Simulation summary

Sb2S2Se (space group Immm) by HSE06 (remark: doubtful) => computed band gap 0.29 eV [expt.: Sb2S2Se (alloy, Pnma): band gap 1.42 eV (film, optical transmission)]
C9H11ClN2O (space group P-1), external pressure of 1.5 GPa by HSE06+D3 => computed band gap 3.61 eV
Ti2ZrMoSe8 (space group C2/m) by HISS => computed band gap 0.00 eV
BaSrMgGa2Bi4 (space group Cm) by mBEEF => computed band gap 0.00 eV
BaFePtP2 (space group F222), -4.5% uniaxial strain along [110], other dimensions held by HSE12 => computed band gap 0.00 eV
Zr3Pd4Sb2As2 (space group I-42m) by HSE06 => computed band gap 0.67 eV
Rb2PbF2I4 (space group I4/mmm) by HSE06 => computed band gap 1.30 eV
Zr6Ge2N (space group P-31m), +1% equibiaxial strain in (11-20) by HISS => computed band gap 0.00 eV